First-principles data

r²SCAN gives SrCa5 [C2/m] a volume of 45 Å³/atom.

optB88-vdW gives Pd4Ni2Sn2Ge [Pm] a volume of 16 Å³/atom.

GGA-PBEsol predicts that PbSbAsO6 [P312] has a volume of 14 Å³/atom.

MACE-MPA-0 (machine-learned potential) gives B2Al2AsPSb2 [R3m] a volume of 20 Å³/atom.

rev-vdW-DF2 gives ordered Ga0.4Al0.6Sb [Imm2] a volume of 30 Å³/atom.

DFT-LDA gives SnCuO2 [Cm] a volume of 14 Å³/atom.

GGA-PBE gives SrCaSTe [R3m] a volume of 30 Å³/atom.

MACE-MPA-0 (machine-learned potential) predicts that BaAl2TiO6 [R-3] has a volume of 14 Å³/atom.

Measurements on ZrSiO4 (I41/amd) find a volume of 10.97 Å³/atom (diffraction). rigid-ion Morse (force field) predicts that ZrSiO4 [Pmc21] has a volume of 18 Å³/atom.

MACE-MPA-0 (machine-learned potential) gives W2Mo [P-3m1] a volume of 16 Å³/atom.

DFT-LDA predicts that AgGaSbCl [R3m] has a volume of 26 Å³/atom.

In experiments on NaAlSi (P4/nmm), the volume is 21.03 Å³/atom (diffraction). GGA-PBEsol gives NaAlSi [P4/nmm] a volume of 20 Å³/atom.

PET-OMAD-S+D3(BJ) (machine-learned potential) predicts that Al4GaAs5 [Cm] has a volume of 22 Å³/atom.

r²SCAN predicts that MgCd2O3 [P3m1] has a volume of 15 Å³/atom.

vdW-DF-cx gives ordered CoSi0.75Ge0.25 [R3] a volume of 11 Å³/atom.

GGA-PBEsol gives ordered Ge0.5Si0.5O2 [Pmmm] a volume of 9 Å³/atom.

Measurements on BaSe2 (C2/c) find a volume of 33.10 Å³/atom (diffraction). MACE-MPA-0+D3(BJ) (machine-learned potential) predicts that BaSe2 [C2/c] has a volume of 33 Å³/atom.

Measurements on As2O3 (P21/c) find a volume of 15.74 Å³/atom (diffraction). r2SCAN+D3(BJ) gives As2O3 [Fdd2] a volume of 17 Å³/atom.

PET-OMat-S (machine-learned potential) gives LaZn3PbSi [P63/mmc] a volume of 22 Å³/atom.

EAM (force field) gives MgAl [R-3m] a volume of 19 Å³/atom.

In experiments on CdIn2S4 (Fd-3m), the volume is 22.48 Å³/atom (diffraction). r²SCAN predicts that CdIn2S4 [Fd-3m] has a volume of 23 Å³/atom.

MACE-MPA-0 (machine-learned potential) predicts that ordered Al0.75Ga0.25P [P-43m] has a volume of 21 Å³/atom.

GGA-PBE predicts that InBiTaSbO8 [Cm] has a volume of 14 Å³/atom.

When Sr2Pd2In (C2/c) is measured, the volume is 25.54 Å³/atom (diffraction). SevenNet-0 (machine-learned potential) gives Sr2Pd2In [C2/c] a volume of 26 Å³/atom.